rhombohedral CrKSSe (space group R3m) by PET-OMat-S (machine-learned potential) (remark: without LO-TO splitting) → highest-frequency Γ mode without LO–TO splitting 294 cm^-1
trigonal WSTe (space group P-3m1) by LDA (remark: without LO-TO splitting) → highest-frequency Γ mode without LO–TO splitting 405 cm^-1
orthorhombic MoWSe4 (space group Pmmn), +0.5% uniaxial deformation along [010] by MACE-MPA-0+D3(BJ) (machine-learned potential) (remark: without LO-TO splitting) → highest-frequency Γ mode without LO–TO splitting 321 cm^-1
cubic dipotassium sodium hexafluoroaluminate (K2NaAlF6) (space group Fm-3m), under biaxial strain of +1% in the (111) plane by r2SCAN (remark: without LO-TO splitting) → highest-frequency Γ mode without LO–TO splitting 585 cm^-1 [measured: unstrained K2NaAlF6 (Fm-3m): highest zone-centre phonon = 590 cm⁻¹ (infrared band)]
β-cobalt aluminide, +2.25% [001] uniaxial strain, lateral dimensions fixed by PET-MAD-S 1.6 (machine-learned potential) (remark: without LO-TO splitting) → highest-frequency Γ mode without LO–TO splitting 341 cm^-1
cubic perovskite CsCdF3 (space group Pm-3m) by r2SCAN (remark: without LO-TO splitting) → highest-frequency Γ mode without LO–TO splitting 375 cm^-1
hcp Ru (space group P63/mmc), +0.75% biaxial strain in the (0001) plane by PBEsol (remark: without LO-TO splitting) → highest-frequency Γ mode without LO–TO splitting 268 cm^-1
tetragonal TiCeO2S (space group P4/mmm) by MACE-MPA-0 (machine-learned potential) (remark: without LO-TO splitting) → highest-frequency Γ mode without LO–TO splitting 413 cm^-1
tetragonal Al2CuNi (space group P4/mmm) by PBE (remark: without LO-TO splitting) → highest-frequency Γ mode without LO–TO splitting 342 cm^-1
trigonal GaInAs2 (space group P3m1) by MACE-MPA-0 (machine-learned potential) (remark: without LO-TO splitting) → highest-frequency Γ mode without LO–TO splitting 237 cm^-1
cubic MoMg4N4 (space group P-43m) by PET-OMat-S (machine-learned potential) (remark: without LO-TO splitting) → highest-frequency Γ mode without LO–TO splitting 583 cm^-1
Ga4P3Sb (space group R3m) by PBEsol (remark: without LO-TO splitting) → highest-frequency Γ mode without LO–TO splitting 364 cm^-1
tetragonal InAgO (space group P4/mmm), pressure: 2.5 GPa by PET-OMAD-S (machine-learned potential) (remark: doubtful: it relaxed to a cell whose proportions differ from the given one's by over 8%; without LO-TO splitting) → highest-frequency Γ mode without LO–TO splitting 296 cm^-1
Ag3VO4 (space group C2/c) by PBEsol (remark: without LO-TO splitting) → highest-frequency Γ mode without LO–TO splitting 808 cm^-1 [measured: highest zone-centre phonon = 822 cm⁻¹ (powder, 295 K, Raman spectroscopy)]
hexagonal AlAg (space group P-6m2), under biaxial strain of +1.6% in the (0001) plane by PBEsol (remark: without LO-TO splitting) → highest-frequency Γ mode without LO–TO splitting 260 cm^-1
hexagonal cobalt(II) selenide (CoSe) (space group P63/mmc) by PBE (remark: without LO-TO splitting) → highest-frequency Γ mode without LO–TO splitting 222 cm^-1